## SrCa3O4 (R-3m)
GGA-PBEsol results
cell volume per atom: 14.4 Å³/atom

## anatase TiO2 (I41/amd)
r2SCAN+rVV10 results
hole effective mass (harmonic mean over directions): 1.432 m0
experimental value: hole mass 0.8 m_e (anatase, 298 K)

## Hg2PF (R3m)
SevenNet-l3i5 (machine-learned potential) results
frequency of the lowest Γ-point optical mode (negative values denote imaginary frequencies): 27.95 1/cm

## B20 CrSi, under biaxial strain of +3% in the (001) plane
r²SCAN results
cell volume per atom: 12.3 Å³/atom
experimental value: unstrained CrSi (P213): volume 12.33 Å³/atom (diffraction)

## TaPd3 (Pm-3m), at the lattice parameters of TaRh3
r²SCAN results
density of states N(E) averaged over approximately E_F ± 0.2 eV: 1.478 states/eV per atom
average Fermi velocity: 2.302 10⁵ m/s

## PbSrTi2O6 (P4mm)
HSE results
calculated minimum direct energy gap: 3.957 eV

## VCr2O6 (Cmmm)
r²SCAN results
remark: doubtful: it includes the strain energy of another functional's geometry
relative energy vs. P42/mnm ordering: 4.696 meV/atom

## Ge3N4 (I-43d)
GGA-PBE results
frequency of the lowest Γ-point optical mode (negative values denote imaginary frequencies): 143.3 1/cm

## WSe3 (P4/nmm)
rev-vdW-DF2 results
remark: doubtful
density of states N(E) averaged over approximately E_F ± 0.2 eV: 0.318 states/eV per atom

## TiSnS4, nanosheet
GGA-PBE results
ionization potential (IP): 6.41 eV

## SiO2 (P212121)
GGA-PBEsol results
low-frequency dielectric constant: 4.0
experimental value: SiO2 (amorphous, fused quartz): static permittivity 3.9 (at 1 MHz)

## Ti2WN3 (P-3m1)
AM05 results
density of states N(E) averaged over approximately E_F ± 0.2 eV: 0.467 states/eV per atom

## SnGe5 (I-4m2)
r²SCAN results
density of states N(E) averaged over approximately E_F ± 0.2 eV: 0.016 states/eV per atom

## IrCo3Si4 (R3)
rVV10 results
cell volume per atom: 11.8 Å³/atom

## TiNbAl6 (P4/mmm)
PET-OMat-S (machine-learned potential) results
enthalpy of formation: -0.41 eV/atom

## KCoMnAs2 (I-4m2)
GGA-PBEsol results
density of states N(E) averaged over approximately E_F ± 0.2 eV: 0.383 states/eV per atom
spin polarization near the Fermi level: -29.67 %
maximum local spin moment: 2.058 μ_B

## Ru2PtNiAl4 (P4/mmm)
MACE-MPA-0 (machine-learned potential) results
remark: without LO-TO splitting
maximum zone-center phonon frequency (no LO-TO splitting): 373 1/cm

## SnHgS2 (P4mm)
rev-vdW-DF2 results
average Fermi velocity: 7.967 10⁵ m/s

## Mn2Co3Ni3 (P-4m2), -1% uniaxial strain parallel to [001]
GGA-PBE results
remark: doubtful
magnetization M: 1.26 Bohr magnetons per atom

## Ta4Co6RuCu (Cm)
GGA-PBEsol results
magnetization M: 0.18 Bohr magnetons per atom

## TiSiO4 (F-43m)
GGA-PBE results
remark: doubtful
cell volume per atom: 21.1 Å³/atom

## MoW2S9 (Cmmm), at 2 GPa
r²SCAN results
cell volume per atom: 27.0 Å³/atom

## SnO (F-43m)
GGA-PBE results
remark: doubtful: it includes the strain energy of another functional's geometry
relative energy E_rel (reference: Cmc21 structure): 338.0 meV/atom

## Mg2Zn2STe3 (Pm), +1.6% biaxial strain in the (001) plane, other dimensions held
PBE+D3(BJ) results
hole effective mass (harmonic mean over directions): 0.286 m0